DFT results

1. tetragonal FeRu$_4$In$_5$ in P4/mmm: DFT (r2SCAN) density of states within about 0.2 eV of the Fermi level 0.845 states/eV per atom, spin polarisation near the Fermi level -14.98 %, largest spin moment on one atom 2.730 μB
2. orthorhombic Ti$_4$IrZn$_3$ in Pmmm: DFT-PBEsol density of states within about 0.2 eV of the Fermi level 0.860 states/eV per atom, shear modulus (Hill average) 40.45 GPa, Young's modulus (Hill average) 111.0 GPa, Poisson's ratio (Hill average) 0.373, longitudinal speed of sound in a polycrystal 4.937 km/s, transverse speed of sound in a polycrystal 2.224 km/s
3. tetragonal YTi$_2$As$_3$ in I4/mmm, fixed YSc$_2$As$_3$ cell: DFT (r2SCAN) density of states within about 0.2 eV of the Fermi level 0.933 states/eV per atom
4. tetragonal NpCuPO in P4/nmm, [001] axis strained uniaxially by +0.8%: DFT-PBEsol density of states within about 0.2 eV of the Fermi level 1.347 states/eV per atom, spin polarisation near the Fermi level 95.47 %, largest spin moment on one atom 3.191 μB, energy relative to the unstrained cell 0.333 meV/atom, uniaxial stress, positive in tension 1.172 GPa
5. trigonal In$_2$Cu in P$\bar{3}$m1: DFT-PBEsol density of states within about 0.2 eV of the Fermi level 0.375 states/eV per atom
6. TaMoN in P4/nmm, +2% uniaxial strain along [001], other dimensions held: DFT-PBEsol density of states within about 0.2 eV of the Fermi level 0.263 states/eV per atom, energy relative to the unstrained cell 7.606 meV/atom, uniaxial stress, positive in tension 10.11 GPa
7. orthorhombic Ti$_3$Nb$_3$Ge$_4$ in Amm2, (001) biaxial strain, ε = +2%: LAK density of states within about 0.2 eV of the Fermi level 0.348 states/eV per atom
8. Fe6GaAl in P4/mmm: DFT (r2SCAN) density of states within about 0.2 eV of the Fermi level 0.399 states/eV per atom, spin polarisation near the Fermi level -40.55 %, shear modulus (Hill average) 51.46 GPa, Young's modulus (Hill average) 140.3 GPa, elastic constant C11 181.9 GPa, elastic constant C12 168.4 GPa
9. MnCo3 in P-6m2, on the lattice of WCo3: HSE12s density of states within about 0.2 eV of the Fermi level 0.299 states/eV per atom, spin polarisation near the Fermi level -30.59 %, largest spin moment on one atom 3.995 μB [measured: unstrained Co0.75Mn0.25 (alloy, Fm-3m): ordered moment 0.6 μB (for Co, average moment)]
10. tetragonal In$_2$GaPBi$_2$ in I$\bar{4}$m2, under +3.6% shear between [001] and [110]: SCAN density of states within about 0.2 eV of the Fermi level 0.081 states/eV per atom
11. Nb8Pd in Fmmm: DFT (LDA) density of states within about 0.2 eV of the Fermi level 0.962 states/eV per atom
12. hexagonal Pd$_2$Cu$_3$In$_3$ in P$\bar{6}$2m: vdW-DF-C09 density of states within about 0.2 eV of the Fermi level 0.227 states/eV per atom
13. orthorhombic Ba$_3$Ni in Cmmm: DFT-PBEsol density of states within about 0.2 eV of the Fermi level 0.754 states/eV per atom, mean Fermi velocity 3.052 10⁵ m/s
14. Li8Si in I4/mmm: DFT-PBEsol density of states within about 0.2 eV of the Fermi level 0.319 states/eV per atom
15. orthorhombic Ni$_5$PdGe$_3$ in Amm2: hybrid DFT (HSE06) (remark: doubtful: it relaxed to a cell whose proportions differ from the given one's by over 8%) density of states within about 0.2 eV of the Fermi level 0.189 states/eV per atom
16. tetragonal ZnGeTe$_2$ in P4/mmm: DFT (r2SCAN) density of states within about 0.2 eV of the Fermi level 0.259 states/eV per atom, mean Fermi velocity 5.430 10⁵ m/s
17. Pb2CoWO6 in Fm-3m: DFT (LDA) density of states within about 0.2 eV of the Fermi level 0.443 states/eV per atom, spin polarisation near the Fermi level -99.95 %, largest spin moment on one atom 2.543 μB
18. tetragonal Nb$_4$Pt$_5$Pd in P4/mmm: DFT (LDA) density of states within about 0.2 eV of the Fermi level 0.703 states/eV per atom
19. NbWMoS6 in Cm: optPBE-vdW density of states within about 0.2 eV of the Fermi level 0.335 states/eV per atom
20. hexagonal Hf$_4$AuCdC$_2$ in P$\bar{6}$m2: WC density of states within about 0.2 eV of the Fermi level 0.556 states/eV per atom
21. rhombohedral CaYSe$_2$ in R$\bar{3}$m, (0001) biaxial strain, ε = +4.5%: hybrid DFT (HSE06) density of states within about 0.2 eV of the Fermi level 0.382 states/eV per atom, mean Fermi velocity 6.138 10⁵ m/s
22. Fe2CrCSn in P4/mmm, -1% biaxial strain in the (001) plane: rVV10 density of states within about 0.2 eV of the Fermi level 0.847 states/eV per atom, spin polarisation near the Fermi level -5.37 %, largest spin moment on one atom 1.182 μB
23. hexagonal Co$_5$Al in P$\bar{6}$2m, at 8 GPa: DFT (r2SCAN) density of states within about 0.2 eV of the Fermi level 0.676 states/eV per atom, spin polarisation near the Fermi level -57.87 %, largest spin moment on one atom 1.754 μB
24. hexagonal Sb$_2$Te in P$\bar{3}$m1, [11$\bar{2}$0] axis strained uniaxially by +1.5%: HSE06+D3(BJ) density of states within about 0.2 eV of the Fermi level 0.066 states/eV per atom, energy relative to the unstrained cell 1.138 meV/atom, uniaxial stress, positive in tension 0.860 GPa